PBEsol gives GaFrO2 (I-42d) ((001) in-plane biaxial strain of -3.6%, no out-of-plane cell relaxation) a lowest zone-centre optic mode frequency (negative when imaginary) of 43.86 cm-1, a mean clamped-ion dielectric constant of 3.971, a mean long-wavelength refractive index of 1.993 and a refractive index difference ne − no of -0.021. PBEsol gives NiRhNb6 (Pm-3) a Poisson's ratio (Voigt–Reuss–Hill average) of 0.318, a polycrystalline longitudinal sound velocity of 5.952 km s⁻¹, a transverse wave speed cT in a polycrystalline solid of 3.076 km s⁻¹ and a Debye temperature from elastic wave velocities of 404.4 K. PBEsol gives Al2BaGe2 (I4/mmm) a density of states N(E) averaged over approximately EF ± 0.2 eV of 0.226 states/eV per atom, a Drude ħω_p (rms average over x, y and z) of 3.855 eV, a ħω_p,ab of 3.830 eV, an unscreened plasma frequency along c of 3.905 eV, a direction-averaged ρλ of 27.92 10⁻¹⁶ Ω m² and a ρλ perpendicular to the c-axis of 28.52 10⁻¹⁶ Ω m². PBEsol gives Ni2YMgSi2 (P-3m1) a density of states N(E) averaged over approximately EF ± 0.2 eV of 0.506 states/eV per atom, a Voigt–Reuss–Hill shear modulus of 67.67 GPa, a Hill Young's modulus EH of 171.1 GPa, a C11 of 243.8 GPa, a C12 of 84.36 GPa and a C13 of 69.31 GPa. HSE06+D3 gives montroydite (mercury(II) oxide) (Pnma) ((001) in-plane biaxial strain of +2%) a distance from mercury to the furthest atom in its first coordination sphere of 2.031 angstrom and a lattice strain perpendicular to the (001) planes of -1.671 %. SevenNet-0 (machine-learned potential) gives fluorite-type Ga2Pt (under uniaxial strain of +2% in the [001] direction) (remark: without LO-TO splitting) a maximum zone-center phonon frequency (no LO-TO splitting) of 141 cm-1. HSE06+D3 predicts that InSbS4 (P2/m) (under uniaxial strain of -1% in the [010] direction) has a distance from indium to the furthest atom in its first coordination sphere of 2.646 angstrom and an average transverse strain of 0.253 %. optB86b-vdW gives Al3B2P3As2 (R3m) a calculated lowest direct band-gap energy E_dir of 0.626 eV. Measurements on unstrained Ba3Sc2Cu2O5S2 (I4/mmm) find a band gap of 3.27 eV (powder, diffuse reflectance). HSE06 gives Ba3Sc2Cu2O5S2 (I4/mmm) (-2.25% uniaxial strain along [001], other dimensions held) a calculated lowest direct band-gap energy E_dir of 2.964 eV. HSEsol predicts that TaLaBa2O6 (R-3) ((0001) in-plane biaxial strain of -2%) has a calculated lowest direct band-gap energy E_dir of 5.185 eV. GW (G0W0@HSE06) gives La2NbAsO8 (I-4m2) (+2% biaxial strain in the (100) plane, other dimensions held) a calculated lowest direct band-gap energy E_dir of 7.037 eV. HSE06 predicts that Al5GaN6 (P3m1) (under uniaxial strain of -1% in the [0001] direction) has a calculated lowest direct band-gap energy E_dir of 4.699 eV. In the lab, NiB (Cmcm) shows a volume of 8.02 Å³/atom (diffraction). HSE06 gives nickel monoboride (C2/m) a mean atomic volume of 9 Å³/atom. PBEsol gives InBSb2 (P-4m2) (under uniaxial strain of -1% in the [100] direction) a lowest zone-centre optic mode frequency (negative when imaginary) of 20.88 cm-1. PBEsol predicts that TiNbGeC (P63mc) has a density of states N(E) averaged over approximately EF ± 0.2 eV of 0.498 states/eV per atom, a Voigt–Reuss–Hill shear modulus of 95.12 GPa, a Hill Young's modulus EH of 244.1 GPa, a C11 of 276.6 GPa, a C12 of 140.7 GPa and a C13 of 136.8 GPa. LDA predicts that ordered Rb2Se0.5Te0.5 (R-3m) ((11-20) in-plane biaxial strain of -3.6%) has a strain energy per atom of 9.059 meV/atom and an avg. in-plane stress (+ = tension) of -0.969 GPa. r2SCAN gives cubic cesium silver indium chloride a lowest zone-centre optic mode frequency (negative when imaginary) of 47.24 cm-1, a lattice thermal conductivity (κxx + κyy + κzz)/3 at 300 K of 0.594 W m-1 K-1 and a mean phonon thermal conductivity κph at 300 K, excluding phonon-isotope scattering of 0.596 W m-1 K-1. In experiments on PdCs2F6 (Fm-3m), the volume is 20.25 Å³/atom (diffraction). vdW-DF2 predicts that PdCs2F6 (P-3m1) has a mean atomic volume of 19 Å³/atom. r2SCAN predicts that SrBa5Se2Te4 (C2/m) has a ΔHf of -2.2 eV atom⁻¹. PBEsol predicts that AgCd5 (P-6m2) has a resistivity ρ at 300 K of 6 μΩ cm. PET-MAD-S 1.6 (machine-learned potential) gives AgNbTa (P4/nmm) a compression modulus of 134 GPa. SevenNet-0 (machine-learned potential) predicts that Ir3CoTa2 (R-3m) has a C44 of 56.63 GPa, a Poisson's ratio (Voigt–Reuss–Hill average) of 0.400, a polycrystalline longitudinal sound velocity of 4.443 km s⁻¹, a transverse wave speed cT in a polycrystalline solid of 1.818 km s⁻¹ and a Debye temperature from elastic wave velocities of 248.4 K. r2SCAN gives BaCu2GeS4 (P3121) (at 3 GPa) a total (electronic + ionic) dielectric constant of 10. HSE06 gives Pb2Zn5S5Te2 (R3m) (on the lattice of Cd2Zn5S5Te2) a calculated lowest direct band-gap energy E_dir of 1.400 eV.